MgSb2O6 (P-31m): calculated and measured properties

Lattice constant a: calculated: hybrid DFT (HSE06) 5.168 Å | expt.: 5.116 Å (powder XRD)
Lattice constant c: calculated: hybrid DFT (HSE06) 4.548 Å | expt.: 4.538 Å (powder XRD)